- monoclinic NSeTa (space group No. 14), (001) face, 5.6 Å thick film: r2SCAN+rVV10 E_vac − E_VBM 5.86 eV
- Sn2SiGe3 (space group P3m1), (11-20) surface, 8.4 Å film, hydrogen-capped: rev-vdW-DF2 E_vac − E_VBM 4.69 eV
- rhombohedral AlAsGaSb (space group No. 160), (11-20) face, 4.1 Å thick film: DFT-LDA E_vac − E_VBM 5.36 eV
- orthorhombic Ge2SSe (space group No. 26), free-standing 2D crystal, layer count 3: HSE06 hybrid DFT (remark: doubtful) E_vac − E_VBM 4.84 eV; vs experiment: Ge2SSe (alloy, Pnma): ionisation energy 5.6 eV (XPS)
- Ba2Bi2O2Se3 (space group C2/m), (010) surface, 8.3 Å film: GGA-PBEsol E_vac − E_VBM 4.44 eV
- monoclinic Mo2S6W (space group No. 8), free-standing 2D crystal, 1-layer-thick film: HSE06@PBE E_vac − E_VBM 6.02 eV
- GaSb (gallium antimonide), (110)-oriented slab, ca. 9 Å thick: HSE06@PBE E_vac − E_VBM 4.76 eV
- orthorhombic GeSi (space group No. 51), (100) face, 7.9 Å film with H-terminated surfaces: vdW-DF-cx E_vac − E_VBM 4.65 eV
- GaS, sheet: PW91 E_vac − E_VBM 6.12 eV
- trigonal CdS2Zn (space group No. 156), (11-20) face, 7.9 Å thick film: PBE0@PBE E_vac − E_VBM 7.25 eV
- trigonal AlAs2Ga (space group No. 156), (11-20) face, 12.0 Å thick film: PBE+D3(BJ) E_vac − E_VBM 5.13 eV
- rhombohedral AlIn4P3Sb2 (space group No. 160), (11-20) face, 8.6 Å thick film: DFT-LDA E_vac − E_VBM 5.14 eV
- Mo4SSe7, neutral vacant Se site (VSe) (site 1 of 3) in a sheet, simulation box of 36 atoms: HSE06 hybrid DFT (remark: doubtful) E_vac − E_VBM 5.82 eV
- TiGeO4 (space group P21/c), (001) surface, 7.4 Å film: HSE06 hybrid DFT E_vac − E_VBM 7.76 eV
- cubic cadmium fluoride, (111) face, 12.7 Å thick film: HSE06@PBE E_vac − E_VBM 9.97 eV; vs experiment: CdF2 (Fm-3m): ionisation energy 11.7 eV (photoemission threshold, Ar-sputtered and annealed surface, UPS)
- 2H-lead iodide (space group No. 164), free-standing 2D crystal, layer count 3: rVV10 E_vac − E_VBM 6.25 eV
- rhombohedral BiGeSbTe4 (space group No. 160), free-standing 2D crystal, 1-layer-thick film: HSEsol (remark: doubtful) E_vac − E_VBM 5.45 eV
- rhombohedral BaPbSSe (space group No. 160), (11-20) face, 6.8 Å thick film: WC E_vac − E_VBM 3.75 eV
- orthorhombic GaO3Sc (space group No. 62), (100) face, 10.8 Å thick film: GGA-PBE E_vac − E_VBM 6.32 eV
- CsCl-type RbBr (space group Pm-3m), (110) surface, 8.6 Å film: PBE0@PBE E_vac − E_VBM 6.47 eV
- rhombohedral AgCrS2 (silver chromium disulfide) (space group No. 160), (11-20) face, 6.9 Å thick film: DFT-LDA E_vac − E_VBM 4.91 eV
- wurtzite lithium chloride, (10-10) face, 3.4 Å thick film: DFT-LDA E_vac − E_VBM 7.82 eV
- cubic C (carbon) (space group No. 227), (110) face, 5.0 Å film with H-terminated surfaces: revPBE+D3(BJ) E_vac − E_VBM 3.40 eV
- tetragonal O4RuW (space group No. 113), (100) face, 4.8 Å thick film: r2SCAN meta-GGA E_vac − E_VBM 5.24 eV